First-principles data

crystal, space group, theory, remark, result, observed
Sc3InN4, "I4/mmm, No. 139", WC, -, computed smallest valence-to-conduction band gap at the same k-point 0.667 eV, -
Ba2SnO4, "Pbam, No. 55", r2SCAN, -, cell volume per atom 17 Å3/atom, Ba2SnO4 (I4/mmm): volume = 16.17 Å³/atom (diffraction)
Ba2AgO2F, "R-3m, No. 166", HSE06, -, computed smallest valence-to-conduction band gap at the same k-point 4.210 eV; isotropic shear modulus μ (Hill approximation) 13.50 GPa; Young's modulus (Voigt–Reuss–Hill average) 37.05 GPa; C11 75.01 GPa; C12 47.62 GPa; C13 34.63 GPa, -
YAl2GaN4, "Pmm2, No. 25", r²SCANh, -, computed smallest valence-to-conduction band gap at the same k-point 3.615 eV, -
Sc2Ni3Rh3B4, "Cmmm, No. 65", PET-OMat-S (machine-learned potential), -, formation enthalpy -0.6 eV/atom, -
Cs2Rb2K3NaS4, "Fmm2, No. 42", LDA, -, m_e* 0.29 m_e, -
Pb2SSe, "C2/m, No. 12", r2SCAN, without LO-TO splitting, maximum zone-center phonon frequency (no LO-TO splitting) 203 cm⁻¹, -
Pt2CoNi, "C2/m, No. 12", r2SCAN, -, density of states within about 0.2 eV of the Fermi energy 0.640 states/eV per atom; average Fermi velocity 4.115 10⁵ m/s; spin polarization P close to the Fermi level -48.17 %; largest local magnetic moment (spin contribution) 2.105 Bohr magnetons, -